DFT results

According to r²SCAN, BaYSe2F [P4/mmm] has a reciprocal of the direction-averaged inverse hole effective mass of 0.474 m₀. At the DFT-LDA level, Hf₃NbC₄ (hafnium niobium carbide) [No. 65] shows a formation enthalpy of -1.0 eV per atom. According to GGA-PBEsol, beta-NaFeO2-type magnesium silicon nitride has a static k value of 9. Experiment gives it a static permittivity of 9.5 (powder). At the GGA-PBEsol level, CdHg₃F₈ (cadmium mercury fluoride) [No. 6] shows a G_Hill of 17.40 GPa, a Young's modulus E in the Hill approximation of 47.53 GPa, a highest Γ-point phonon frequency of the simulation cell of 374.5 cm⁻¹, a ΔH_mix relative to HgF₂ (Pnma) and CdF₂ (Pnma) of 0.995 meV/atom, a Poisson's ratio (Hill) of 0.366 and a longitudinal acoustic velocity (polycrystalline average) of 2.966 km s⁻¹.